{"compound": "HfTi2Se6", "system": "sheet, +1.2% uniaxial strain in its plane, at right angles to a shortest lattice vector", "method": "HSEsol", "remark": "doubtful: the step to a band edge, which was taken from another method's bands, may not hold here", "electron affinity [eV]": 5.17}
{"compound": "CdGeN2", "space_group": "P3m1", "method": "rSCAN", "remark": "doubtful: it includes the strain energy of another functional's geometry", "formation energy per atom [eV atom⁻¹]": 0.22}
{"compound": "CaCdAsI", "space_group": "Pmm2", "system": "+1% axial strain in the [001] direction", "method": "PBE+D4", "energy difference ΔE with respect to the unstrained lattice [meV/atom]": 0.106, "uniaxial stress (tension positive) [GPa]": 0.091}
{"compound": "ordered AlP0.5As0.5", "space_group": "R3m", "system": "(0001) biaxial strain, ε = +3%", "method": "PET-OMat-S (machine-learned potential)", "energy difference ΔE with respect to the unstrained lattice [meV/atom]": 19.71, "average in-plane stress (σxx + σyy)/2 (tensile > 0) [GPa]": 4.553}
{"compound": "Rb3Mn2ZnF9", "space_group": "P63/mmc", "method": "PBE+U", "volume [Å3/atom]": 16.2}
{"compound": "In3Al3PAs5", "space_group": "P3m1", "method": "DFT-PBE", "theoretical energy gap [eV]": 0.49}
{"compound": "TaReS4", "space_group": "P-6m2", "method": "rev-vdW-DF2", "formation energy per atom [eV atom⁻¹]": -0.82}
{"compound": "ordered Hf0.25Zr0.75O2", "space_group": "I-42m", "system": "(110) biaxial strain, ε = +0.8%", "method": "DFT-PBE", "CBM effective mass [m_0]": 0.87}
{"compound": "Cd2Zn3S3Se2", "space_group": "R3m", "method": "r²SCAN+rVV10", "theoretical direct band gap [eV]": 1.695}
{"compound": "Sr4Hf3O10", "space_group": "I4/mmm", "system": "on the lattice of Sr4Ti3O10", "method": "DFT-PBE", "theoretical direct band gap [eV]": 3.864}
{"compound": "BaSrTi2O6", "space_group": "R3m", "system": "+2% biaxial strain in the (0001) plane", "method": "PET-OMat-S+D3(BJ) (machine-learned potential)", "volume [Å3/atom]": 13.0}
{"compound": "LaIn2N3", "space_group": "P-3m1", "system": "with the lattice vectors of LaSc2N3", "method": "PET-OMat-S (machine-learned potential)", "bulk modulus B [GPa]": 184}
{"compound": "ε-FeSi", "system": "-0.8% axial strain in the [111] direction", "experiment": "unstrained FeSi (cubic B20, P213): highest zone-centre phonon 454 cm⁻¹ (single crystal, 4 K, far-infrared reflectivity)", "method": "DFT-r2SCAN", "remark": "without LO-TO splitting", "highest phonon wavenumber at q = 0 (without LO–TO splitting) [cm⁻¹]": 497}
{"compound": "Hf3Ge3N8", "space_group": "R-3m", "method": "DFT-PBEsol", "lattice constant a [Å]": 6.147, "c-axis lattice parameter [Å]": 14.89, "mass per unit volume [g/cm^3]": 8.847, "⟨dNN⟩ [Å]": 1.971}
{"compound": "bixbyite La2O3", "method": "PET-MAD-S 1.6 (machine-learned potential)", "minimum optical phonon frequency ω_min at the Γ point (imaginary modes negative) [cm⁻¹]": 70.05}
{"compound": "β-InSe", "experiment": "InSe (R3m): formation enthalpy -118 kJ/mol, or -0.611 eV per atom (at 298 K)", "method": "rev-vdW-DF2", "formation energy per atom [eV atom⁻¹]": -0.50}